Simulation summary

Ca₂NiI [P2₁/m] was studied in OFR2, where its calculated bandgap equals 0.00 eV.

Within HSE06+D3, C6Cl4O2 [P21/c] (+1.5% biaxial strain in the (001) plane) is found to have a calculated bandgap of 2.60 eV.

Within r²SCAN, Pt5GaAs [P4/mmm] (+1.5% shear strain between [100] and [001]) is found to have a calculated bandgap of 0.00 eV.

Ga₂AlSb₂As [C222₁] was studied in rev-vdW-DF2 (remark: doubtful: the gap is so narrow that the bands may be crossed or inverted), where its calculated bandgap equals 0.10 eV.

LiOsP₂O₆ [R3m] was studied in HSE06, where its calculated bandgap equals 1.59 eV.

BiSb5S2Te7 [Cm] was studied in HSE06+D3(BJ), where its calculated bandgap equals 0.49 eV.

Within LDA, NbSn₃S₂Se₆ [P2/m] (uniaxial [001] strain of -1.5%) is found to have a calculated bandgap of 0.00 eV.

Within BLYP, Ru2Ge3 [R-3c] (+1% biaxial strain in the (10-10) plane) (remark: doubtful: the gap is so narrow that the bands may be crossed or inverted) is found to have a calculated bandgap of 0.13 eV. Measurements on unstrained Ru2Ge3 (tetragonal (high-temperature), P-4c2) find a band gap of 0.34 eV (high-temperature phase, from resistivity, resistivity vs temperature).

Within HISS, C2H8NO2P [P21/c] is found to have a calculated bandgap of 7.54 eV.

Ru5Ir2Si2Ge2 [P3m1] was studied in mBEEF, where its calculated bandgap equals 0.00 eV.

C₃H₉ClSi [P2₁/m] was studied in optB88-vdW, where its calculated bandgap equals 5.79 eV.

Within r²SCAN, WCu₃Al₂ [P6₃/mmc] is found to have a calculated bandgap of 0.00 eV.

Within TPSSh, Ba2UMnO6 [Fm-3m] is found to have a calculated bandgap of 0.80 eV.

Within GGA-PBEsol, Fe₄Co₄N [I4/mmm] (shear strain of +3.6% between the [110] and [001] directions) is found to have a calculated bandgap of 0.00 eV.

Within HSE06, CdHfO₃ [R-3] (in the CaHfO₃ lattice) is found to have a calculated bandgap of 4.53 eV.

Within PBEsol+DMFT, Hf₆RhSn₂ [P-62m] is found to have a calculated bandgap of 0.00 eV.

Zr₂NbReS₈ [Imm2] was studied in r2SCAN+D3(BJ), where its calculated bandgap equals 0.00 eV.

Within HSE06, Cd₃HgSeS₃ [Amm2] is found to have a calculated bandgap of 1.28 eV.

BaSrTe₂O₈ [P-3m1] was studied in SCAN, where its calculated bandgap equals 3.36 eV.

Within GW (G0W0@r2SCAN), a sheet of Ge2SeTe is found to have a calculated bandgap of 1.00 eV.

CoAuAgIn [I-4m2] (at p = 3 GPa) was studied in r2SCAN+rVV10 (remark: doubtful), where its calculated bandgap equals 0.00 eV.

N₂S₃O₂ [C2/c] was studied in r2SCAN+D3(BJ), where its calculated bandgap equals 1.53 eV.

Within HSE06, Os₄Rh₅ [I4/mmm] is found to have a calculated bandgap of 0.00 eV.

Within optPBE-vdW, In₂Al₄N₅As [P3m1] (in the Ga₂Al₄N₅As lattice) is found to have a calculated bandgap of 0.00 eV.

FePd₈ [I4/mmm] (in the FeCo₈ lattice) was studied in PBEsol+DMFT, where its calculated bandgap equals 0.00 eV.

Within HSE06, SnSeS [P4/mbm] is found to have a calculated bandgap of 0.00 eV. Measurements on SnSeS (alloy, P-3m1) find a band gap of 1.59 eV (nanostructure, diffuse reflectance).

Within HSE06+D3(BJ), ZrO₃ [Cmcm] (at p = 4.5 GPa) is found to have a calculated bandgap of 4.93 eV.

CBr₂OS [P2₁/c] was studied in vdW-DF2, where its calculated bandgap equals 1.91 eV.

Within HSE06, AgCu₂In₅ [Cm] is found to have a calculated bandgap of 0.00 eV.

Ag₂VPO₆ [C2/m] ((100) in-plane biaxial strain of +2%) was studied in r²SCAN, where its calculated bandgap equals 1.94 eV.

Cu₂SiS₄ [I-42m] (in the Cu₂SiSe₄ lattice) was studied in GGA-PBEsol, where its calculated bandgap equals 0.00 eV.

Within HSE06, TiMnCoSn [F-43m] is found to have a calculated bandgap of 0.98 eV.